We ran PBE+D3(BJ) on InGaS$_2$ (space group P$\bar{3}$m1, no. 164) and found that its lattice parameter along the a axis is 3.728 Å, its c is 31.70 Å, its crystallographic density D$_x$ is 4.328 g/cm3, its ⟨d$_{NN}$⟩ is 2.445 Å and its average interlayer distance d is 7.924 Å. When SnGe (space group P6$_3$mc, no. 186) is calculated with DFT-PBE, the lattice parameter along the a axis is 4.383 Å and the c is 7.210 Å. When ZrGe (space group Pnma) is calculated with DFT-PBE, the lattice parameter along the a axis is 7.098 Å, the b lattice parameter is 3.938 Å, the c is 5.419 Å, the crystallographic density D$_x$ is 7.185 g/cm3, the ⟨d$_{NN}$⟩ is 2.711 Å and the smallest interatomic separation is 2.671 Å. We ran DFT-PBE on La2YAlO6 (space group R-3) and found that its lattice parameter along the a axis is 5.802 Å and its c is 13.75 Å. We ran DFT-r2SCAN on a carbon dopant on a nitrogen site (site 1 of 8) in GeSi$_5$N$_8$ (space group Pm, no. 6) (6.25% C substitution) and found that its lattice parameter along the a axis is 7.711 Å, its b lattice parameter is 2.928 Å, its c is 7.747 Å, its average nearest-neighbor distance at the 3-coordinate dopant site is 1.836 Å and its change in cell volume per atom is 1.349 %. We ran DFT-PBE on NiS (space group P42/mmc) and found that its lattice parameter along the a axis is 3.333 Å and its c is 5.764 Å. When Cu3AsS4 (space group Pmn21) is calculated with DFT-PBE, the lattice parameter along the a axis is 7.464 Å, the b lattice parameter is 6.480 Å and the c is 6.187 Å. As measured, it has a = 7.426, b = 6.452, c = 6.163 Å (diffraction, on the paper's own axes). When Hf$_2$S (space group P6$_3$/mmc, no. 194) is calculated with DFT-PBE, the lattice parameter along the a axis is 3.387 Å and the c is 11.81 Å. Measurements on Hf2S (P63/mmc) find a = 3.377, c = 11.851 Å (powder, X-ray diffraction). We ran DFT-PBE on SrCu$_2$O$_2$ (space group Fddd, no. 70) and found that its lattice parameter along the a axis is 7.854 Å, its b lattice parameter is 7.855 Å and its c is 9.862 Å. We ran DFT-PBEsol on Ga substituting for Cd in CdSnSb2 (space group R3m) (1 in 7) and found that its lattice parameter along the a axis is 4.613 Å, its c is 22.17 Å, its average nearest-neighbor distance at the 4-coordinate dopant site is 2.657 Å and its change in cell volume per atom is -0.970 %. We ran rev-vdW-DF2 on PtSSe (space group P3m1, no. 156) and found that its lattice parameter along the a axis is 3.682 Å. When purple plague (AuAl$_2$) (space group Fm$\bar{3}$m, no. 225) is calculated with DFT-PBE, the lattice parameter along the a axis is 6.062 Å, the crystallographic density D$_x$ is 7.483 g/cm3, the ⟨d$_{NN}$⟩ is 2.625 Å and the average distance d$_{avg}$ from Al to the 4 nearest atoms is 2.625 Å. Experiment gives it a = 6 Å (face-centred cubic) and a density of 7.5 g/cm³ (C1).